{"compound": "Zn2HgTe3", "space_group": "P1", "system": "-1.2% uniaxial strain along [001]", "method": "HSE06", "calculated electronic band gap [eV]": 0.70}
{"compound": "K3MoO4", "space_group": "I-43m, cubic", "method": "v2-sregTM", "net spin moment [μB/atom]": 0.12}
{"compound": "Sb3Ga3N5As", "space_group": "P3m1", "system": "at 3 GPa", "method": "HSE06+D3(BJ)", "calculated electronic band gap [eV]": 0.00}
{"compound": "Ge2Ga2S5", "space_group": "P-3m1, trigonal", "system": "ε_biax = -2.4% in the (0001) plane", "method": "LDA", "near-Fermi-level density of states (DOS, window half-width ≈ 0.2 eV) [states/eV per atom]": 0.165, "energy relative to the unstrained structure [meV atom⁻¹]": 10.87, "average in-plane stress (tensile positive) [GPa]": -3.828}
{"compound": "NaF5", "space_group": "I41/amd, tetragonal", "system": "under 10 GPa", "method": "evGW0@PBEsol", "calculated electronic band gap [eV]": 1.78}
{"compound": "IrPd2", "space_group": "I4/mmm, tetragonal", "method": "PBEsol", "elastic-constant Debye temperature TD [K]": 345.2}
{"compound": "Sr2Nb3O8", "space_group": "C2/m", "method": "PBEsol+DMFT", "max. long-lived d moment (PM state) [μB]": 0.396, "instantaneous d-shell moment (maximum over sites) [μB]": 1.443, "quasiparticle mass renormalization": 1.383}
{"compound": "greenockite (CdS)", "system": "+3% [0001]/[11-20] shear strain", "method": "GLLB-SC", "calculated smallest direct gap [eV]": 2.336, "expt.": "unstrained CdS (wurtzite, P63mc): band gap = 2.41 eV (300 K)"}
{"compound": "Ni3Cu2Co2", "space_group": "C2/m", "method": "MACE-MPA-0 (machine-learned potential)", "softest optical mode frequency at q = 0 (negative if unstable) [cm⁻¹]": 117.4}
{"compound": "B2 RhAl", "system": "ε_biax = +1.5% in the (001) plane", "method": "PBEsol", "volume per atom [Å³ per atom]": 13.5}
{"compound": "Ba2Al2O5", "space_group": "Immm", "method": "G0W0+BSE", "electron–hole binding energy of the lowest direct excitonic state [eV]": 0.994, "real part of the complex refractive index at 589 nm with excitonic effects": 1.677}
{"compound": "La2PbZrO6", "space_group": "R3, rhombohedral", "method": "PBEsol", "median of the energy distribution of optical transitions [eV]": 6.728}
{"compound": "La2Au3Sn6", "space_group": "I4mm", "method": "PBEsol", "E_f [eV/atom]": -0.56}
{"compound": "Hg2Mg3Se4Te", "space_group": "Imm2, orthorhombic", "method": "r2SCAN", "calculated density [g/cm^3]": 5.293, "avg. NN distance rNN [Å]": 2.631, "cell parameter a [Å]": 4.356, "unit-cell edge length b [Å]": 4.361, "length of lattice vector c [Å]": 30.31, "average nearest-neighbor distance at the 4-coordinate Mg site [Å]": 2.618}
{"compound": "Cs2PbCl2At2", "space_group": "I4/mmm, tetragonal", "method": "PBEsol", "bulk modulus K [GPa]": 15}
{"compound": "Rh3Ag2Cu2", "space_group": "I4mm, tetragonal", "method": "SevenNet-0 (machine-learned potential)", "remark": "without LO-TO splitting", "highest optical phonon frequency at Γ [cm⁻¹]": 233}
{"compound": "In2Al5P5Sb2", "space_group": "R3m, rhombohedral", "system": "uniaxial [11-20] strain of -1.5%", "method": "r2SCAN", "energy relative to the unstrained structure [meV atom⁻¹]": 1.857, "uniaxial stress (tension positive) [GPa]": -1.624}
{"compound": "CrFe4Ni3", "space_group": "C2, monoclinic", "method": "PBEsol", "remark": "doubtful", "net spin moment [μB/atom]": 0.95}
{"compound": "Ga3PAs2", "space_group": "C2/m, monoclinic", "system": "50% unlike-species pairs, C2/m ordering", "method": "GFN1-xTB (tight binding)", "remark": "doubtful", "configurational energy relative to the ordered C2/m structure containing 56% unlike pairs [meV atom⁻¹]": -0.150}
{"compound": "Ta2O5", "space_group": "C2/m, monoclinic", "system": "under 3 GPa", "method": "r2SCAN", "calculated smallest direct gap [eV]": 2.563, "expt.": "Ta2O5 (Amm2) at ambient pressure: band gap = 4.0 eV (powder, diffuse reflectance)"}
{"compound": "Ni3Ag2Cu2", "space_group": "C2/m, monoclinic", "method": "LDA", "net spin moment [μB/atom]": 0.15}
{"compound": "Sr2HfSe4", "space_group": "P21/m, monoclinic", "system": "fixed Ba2HfSe4 cell", "method": "HSE06", "remark": "doubtful", "directional harmonic mean hole mass ⟨1/mh*⟩⁻¹ [m_0]": 1.236}
{"compound": "Hf2NbVN4", "space_group": "P-1", "system": "P-1 order with 80% unlike pairs", "method": "mBEEF", "remark": "doubtful: it includes the strain energy of another functional's geometry", "ΔE relative to the Cm configuration [meV atom⁻¹]": -5.770}
{"compound": "V4AgAuS8", "space_group": "Cm", "system": "at 4.5 GPa", "method": "rSCAN", "calculated electronic band gap [eV]": 0.00}